First-principles data

According to HSEsol, Sr4Pd8Bi3Sb (Fmm2) (+3% biaxial strain in the (010) plane) has a theoretical band gap of 0.00 eV. According to DFT-HSE06, Cs4Rb4ZnHgBi4 (C2/m) (under an applied pressure of 1.5 GPa) has a longest center-to-vertex distance in the Cs coordination polyhedron of 4.452 angstrom and a volumetric change of -11.24 %. In experiments on CdTe (β, F-43m), the band gap is 1.44 eV (300 K). At the DFT-HSE06 level, cinnabar cadmium telluride (P3121) shows a theoretical band gap of 1.00 eV. According to HISS, C3S8 (P-1) (at 3 GPa) has a theoretical band gap of 2.19 eV. According to DFT-r2SCAN, Gd3Pd3AlGa2 (Amm2) (using the Gd3Ni3AlGa2 cell parameters) has a net spin moment of 2.46 μ_B/atom. At the DFT-PBEsol level, fluorite-type AuIn2 (uniaxial [111] strain of +0.75%) shows a DOS near E_F (about ±0.2 eV) of 0.344 states/eV per atom, a Fermi-surface average of v_F of 11.57 10⁵ m/s, a strain energy of 0.086 meV/atom and a σ_uniaxial (tensile > 0) of 0.321 GPa. At the HISS level, Al3B3Sb4As2 (P3m1) shows an atomic volume of 21.4 Å³ per atom. According to DFT-r2SCAN, Mn6B2Si (Immm) (-0.8% biaxial strain in the (100) plane) has a DOS near E_F (about ±0.4 eV) of 1.014 states/eV per atom, a strain energy of 2.278 meV/atom and an average in-plane stress (tensile positive) of -4.751 GPa. At the DFT-r2SCAN level, Ta2OsIr2NiZn2 (C222) (under an applied pressure of 10 GPa) shows an atomic volume of 14.0 Å³ per atom. When unstrained Mn2B (I4/mcm) is measured, the volume is 9.29 Å³/atom (diffraction). At the vdW-DF2 level, dimanganese boride (Mn2B) (I4/mcm) (+3% (001) biaxial strain) shows an atomic volume of 9.5 Å³ per atom. At the optPBE-vdW level, Cu2In3Bi2 (C2/m) (remark: doubtful: it includes the strain energy of another functional's geometry) shows a formation enthalpy of 0.11 eV per atom. According to PET-OMAD-S (machine-learned potential), In6AlP7 (R3m) has a K_0 of 66 GPa.